Simulation summary

magnesium azide in Ama2, orthorhombic by HSE → theoretical lowest direct bandgap 5.76 eV
cubic nickel chromite by r²SCAN → theoretical lowest direct bandgap 1.36 eV [experiment: optical gap = 1.8 eV (spinel, ceramic, 298 K, UV-Vis absorption)]
nickel orthotellurate in R3, rhombohedral by r2SCAN+rVV10 → theoretical lowest direct bandgap 1.69 eV [experiment: band gap = 2.6 eV (single crystal, optical transmittance)]
KNbSe2 in P63/mmc by HSE → theoretical lowest direct bandgap 1.32 eV
HfTiO4 in Pnc2 by HSE → theoretical lowest direct bandgap 4.86 eV
Mn$_{4}$K$_{2}$GeSe$_{3}$ in Amm2, orthorhombic by r2SCAN+rVV10 → theoretical lowest direct bandgap 0.87 eV
MgSrGe$_{2}$O$_{6}$ in C2/c, monoclinic by HSE → theoretical lowest direct bandgap 5.25 eV, density 4.66 g/cm³, E$_{hull}$ (compound itself excluded from the hull) -14 meV per atom
CsTl2TaS4 in I-42m by HSE → theoretical lowest direct bandgap 3.62 eV
Pb2ZnF6 in P21/c by HSE → theoretical lowest direct bandgap 6.21 eV
Cs2ZnSiS4 in C2, no. 5 by HSE → theoretical lowest direct bandgap 4.43 eV, density 3.20 g/cm³, E$_{hull}$ (compound itself excluded from the hull) -9 meV per atom
K$_{2}$GeBr$_{6}$ in Fm$\bar{3}$m, cubic by HSE → theoretical lowest direct bandgap 1.49 eV
MnNaF$_{4}$ in P2$_{1}$/c, monoclinic by HSE → theoretical lowest direct bandgap 4.23 eV, density 3.24 g/cm³
GaP in P6422 by HSE → theoretical lowest direct bandgap 1.46 eV [experiment: GaP (phase not stated): smallest direct gap = 2.77 eV (4 K)]
ilmenite-type zinc metasilicate in R$\bar{3}$, rhombohedral by HSE → theoretical lowest direct bandgap 6.17 eV
PaAcO$_{4}$ in Pmmn, orthorhombic by r²SCAN → theoretical lowest direct bandgap 3.51 eV
Rb$_{2}$AsS$_{3}$ in C2/m, monoclinic by HSE → theoretical lowest direct bandgap 3.01 eV
1:2 ordered perovskite barium zinc tantalate by HSE → theoretical lowest direct bandgap 5.21 eV, density 7.94 g/cm³, E$_{hull}$ (compound itself excluded from the hull) -32 meV per atom [experiment: density = 7.944 g/cm³ (perovskite, theoretical density from lattice constants)]
LuKTe$_{2}$ in R$\bar{3}$m, rhombohedral by HSE → theoretical lowest direct bandgap 3.16 eV, density 5.61 g/cm³, E$_{hull}$ (compound itself excluded from the hull) -142 meV per atom
Sn$_{4}$AuFr$_{3}$ in Pmmn, orthorhombic by HSE → theoretical lowest direct bandgap 1.23 eV
AlMn$_{3}$Li$_{2}$O$_{8}$ in C2/m, monoclinic by r2SCAN+U → theoretical lowest direct bandgap 1.27 eV
M'-LuTaO4 in P2/c by HSE → theoretical lowest direct bandgap 6.10 eV
AcTlSe$_{2}$ in I4$_{1}$/amd, tetragonal by r2SCANh → theoretical lowest direct bandgap 2.44 eV, density 7.26 g/cm³, E$_{hull}$ (compound itself excluded from the hull) 35 meV per atom
Mg$_{2}$CaF$_{6}$ in P6$_{3}$/mcm, hexagonal by HSE → theoretical lowest direct bandgap 9.51 eV
SbF3 in P63 by r2SCAN+D3 → theoretical lowest direct bandgap 5.49 eV
lanthanum nickel manganite in I4/m, tetragonal by GGA-PBE → theoretical lowest direct bandgap 0.88 eV
chalcopyrite MgSiAs2 in I-42d by HSE → theoretical lowest direct bandgap 1.80 eV [experiment: band gap = 1.83 eV]
Pd2ThO6 in P-31m by HSE → theoretical lowest direct bandgap 3.06 eV
Rb2NiBr6 in P21/m by HSE → theoretical lowest direct bandgap 3.24 eV
RbAlSb2 in P42/ncm by HSE → theoretical lowest direct bandgap 1.64 eV
Cu$_{3}$CsI$_{4}$ in P2, monoclinic by HSE → theoretical lowest direct bandgap 3.32 eV
ReMnBr$_{6}$ in P$\bar{6}$2m, hexagonal by r2SCAN+U → theoretical lowest direct bandgap 0.87 eV
LiAcSe2 in P3m1 by HSE → theoretical lowest direct bandgap 3.71 eV